Computed values

| Compound | Symmetry | System | Method | Theoretical band gap [eV] | measured |
|---|---|---|---|---|---|
| ordered Sn<sub>0.25</sub>Ge<sub>0.25</sub>Si<sub>0.5</sub>O<sub>2</sub> | No. 35 | -3% uniaxial strain along [100], other dimensions held | HSE06@PBE | 4.36 | - |
| Zr<sub>2</sub>WTaSi<sub>4</sub> | No. 47 | at 2.5 GPa | LAK | 0.00 | - |
| ZnK₄P₂ | No. 166 | +1% biaxial strain in the (0001) plane | HSE06@PBE | 1.53 | - |
| anatase (TiO<sub>2</sub>) | - | +1.5% biaxial strain in the (100) plane | DFT-PBEsol | 2.15 | unstrained TiO2 (anatase, I41/amd): band gap = 3.2 eV |
| Cd2SeS | P-4m2 | +2% uniaxial strain along [100] | DFT (LDA) | 0.51 | - |
| MoO<sub>3</sub> | - | 2D sheet, +2.25% biaxial strain in its plane | HSE06@PBE | 3.60 | - |
| ordered Ga<sub>0.75</sub>Al<sub>0.25</sub>As | No. 156 | - | DFT (r2SCAN) | 1.08 | Ga0.75Al0.25As (alloy, F-43m): band gap = 1.81 eV (film, 300 K, direct, reflectivity) |
| ordered Sn<sub>0.125</sub>Si<sub>0.875</sub> | No. 156 | +2.4% uniaxial strain along [0001] | SCAN | 0.00 | - |
| Hf<sub>3</sub>SiO<sub>8</sub> | No. 115 | - | GW (G0W0 from PBE) | 3.24 | - |
| Pb2ZrTiO6 | P4mm | -3% biaxial strain in the (001) plane, other dimensions held | hybrid DFT (HSE06) | 2.85 | - |
| cubic CoMnLa<sub>2</sub>O<sub>6</sub> | - | - | DFT (r2SCAN) | 0.00 | - |
| hexagonal ZnTe | No. 186 | - | AM05 | 1.07 | ZnTe (P63mc): band gap = 2.3 eV (nanostructure, micro-photoluminescence of single nanowires at room temperature) |
| A-type Gd<sub>2</sub>O<sub>3</sub> | - | - | DFT (r2SCAN) | 4.14 | Gd2O3 (cubic, Ia-3): band gap = 5.4 eV |
| Zr<sub>2</sub>LaNaO<sub>6</sub> | No. 123 | at 9 GPa | DFT-PBE | 3.27 | - |
| AgZr | No. 221 | - | DFT (LDA) | 0.00 | - |
| CdPtBa<sub>2</sub>C<sub>6</sub> | No. 225 | - | DFT-PBE | 0.00 | - |